formula	space group	case	method	remark	result	experiment
BaSrOS	No. 160	-	SevenNet-l3i5+D3(BJ) (machine-learned potential)	-	c44 40.66 GPa; νH 0.272; polycrystalline longitudinal sound velocity 4.551 km s⁻¹; aggregate shear-wave velocity VS 2.547 km s⁻¹; ΘD (elastic) 293.0 K	-
SnSSe	P-3m1	-	PBEsol	-	average DOS within approximately ±0.2 eV of the Fermi level 0.439 states/eV per atom	-
W3Mo2	C2/m	-0.8% biaxial strain in the (001) plane	PBEsol	-	average DOS within approximately ±0.2 eV of the Fermi level 0.522 states/eV per atom; E(ε) − E(0) 3.735 meV per atom; avg. in-plane stress (+ = tension) -4.673 GPa	-
ordered Ni2Si0.5Ge0.5	No. 187	-	PBE	-	volumetric mass density 8.079 g/cm³; average nearest-neighbor distance ⟨dNN⟩ 2.354 angstrom; a 3.972 angstrom; unit-cell parameter c 5.048 angstrom; first-shell ⟨d⟩ at the Ni site 2.563 angstrom	-
calcium fluoride	No. 123	-	PW91	-	E_form -3.72 eV/atom	CaF2 (fluorspar, Fm-3m): formation enthalpy = -1214 kJ/mol, or -4.194 eV/atom
NbMoN2	No. 164	-	LDA	-	lowest optical phonon frequency at Γ (imaginary shown as negative) 203.0 1/cm	-
CaMgAsCl	No. 25	-	r2SCAN	-	mean atomic volume 24.3 A^3/atom	-
La2VCrO6	P4/mmm	-	PBE	-	magnetic moment 0.48 μB per atom	-
Sr2AgO4	No. 139	ε_[100] = +1.5%, uniaxial	PET-OMat-S (machine-learned potential)	-	mean atomic volume 15.1 A^3/atom	-
WReSe4	No. 11	-	r2SCAN	doubtful: it includes the strain energy of another functional's geometry	E_form -0.42 eV/atom	-
Sr2SbF	No. 123	-	RPBE	-	ΘD (elastic) 252.4 K	-
HgTe	F-43m	-	r2SCAN	-	G_VRH 13.68 GPa; E_Hill 36.85 GPa; c11 50.18 GPa; c12 34.96 GPa; c44 20.26 GPa; νH 0.347	shear modulus = 14.7 GPa, Young's modulus = 39.4 GPa (290 K, Hill average from single-crystal stiffnesses), C11 = 54.8 GPa (zincblende, 290 K), C12 = 36.6 GPa (cubic), C44 = 20.4 GPa (single crystal, 290 K), Poisson's ratio = 0.344 (isotropic average of measured elastic constants)
PbZnSiS4	No. 160	-	PBEsol	-	computed E_gap 0.00 eV	-
Cd6TeS3Se2	No. 8	(001) biaxial strain, ε = +1%	PBE	doubtful	directionally averaged hole effective mass (harmonic mean) 0.251 m0	-
Cd3Se2Te	No. 36	+2% biaxial strain in (010), no Poisson relaxation	PBEsol	-	E(ε) − E(0) 7.018 meV per atom; avg. in-plane stress (+ = tension) 2.001 GPa	-
TiSnS4	No. 156	-	PBE+D3(BJ)	-	E_form -0.93 eV/atom	-
CoPt2NiSi4	No. 6	-	MACE-MPA-0 (machine-learned potential)	-	E_form -0.60 eV/atom	-
GeSiN2	P3m1	-	revPBE+D3(BJ)	-	computed E_gap 1.46 eV	-
Li9Ge4	No. 194	ε_[0001] = +1.2%, uniaxial	PBE	-	computed E_gap 0.00 eV	-
Ga7AlP2As6	No. 146	(0001) biaxial strain, ε = +2.4%	PBEsol	-	computed E_gap 0.00 eV	-
zinc-blende cadmium telluride	No. 216	ε_[001] = +1%, uniaxial	LDA	-	mean atomic volume 32.8 A^3/atom	unstrained CdTe (F-43m): volume = 34.01 Å³/atom (diffraction)
FeB-type titanium monosilicide	-	ε_[010] = +3%, uniaxial	MACE-MPA-0 (machine-learned potential)	-	mean atomic volume 14.9 A^3/atom	-
moissanite-6H (silicon carbide)	-	shear strain of +1.8% between the [11-20] and [0001] directions	GFN1-xTB (tight binding)	doubtful	me* 0.62 m0	unstrained SiC (6H, P63mc): electron mass = 0.61 m_e
LiBSiSe4	No. 82	-	LDA	doubtful	me* 0.65 m0	-
AgNiSeTe	No. 160	at a pressure of 12 GPa	AM05	-	computed E_gap 0.00 eV	-
alpha-titanium aluminum carbide 312	-	-	PBEsol	-	a 3.051 angstrom; unit-cell parameter c 18.50 angstrom; volumetric mass density 4.334 g/cm³; average nearest-neighbor distance ⟨dNN⟩ 2.216 angstrom; minimum first-shell distance around Al 2.879 angstrom; maximum distance from Al to its first-shell neighbors 3.051 angstrom	a = 3.075 Å (312 MAX phase), density = 4.21 g/cm³
L12 Ni3Fe	-	(001) biaxial strain, ε = +1%	SevenNet-l3i5 (machine-learned potential)	-	E(ε) − E(0) 1.517 meV per atom; avg. in-plane stress (+ = tension) 2.147 GPa	-
TiSiC2	No. 156	ε_[1-100] = -2.4%, uniaxial	PBE	-	a 3.160 angstrom; unit-cell parameter c 10.65 angstrom; volumetric mass density 3.549 g/cm³; average nearest-neighbor distance ⟨dNN⟩ 1.928 angstrom; minimum first-shell distance around Ti 1.979 angstrom; maximum distance from Ti to its first-shell neighbors 2.098 angstrom	-
Sn4PtSe10	No. 164	+3% strain along [11-20], no Poisson relaxation	vdW-DF-cx	-	average DOS within approximately ±0.4 eV of the Fermi level 0.116 states/eV per atom	-
Ta2Nb3N5	R-3m	at 5 GPa	PBE	-	dilatation ΔV/V -1.536 %	-
hafnium germanate	No. 65	-	PBEsol	-	bulk modulus 228 GPa	HfGeO4 (I41/a): bulk modulus = 242 GPa (high-pressure angle-dispersive powder X-ray diffraction)
ordered Zr0.5Ti0.5Si	No. 47	at a pressure of 6 GPa	LDA	-	computed E_gap 0.00 eV	-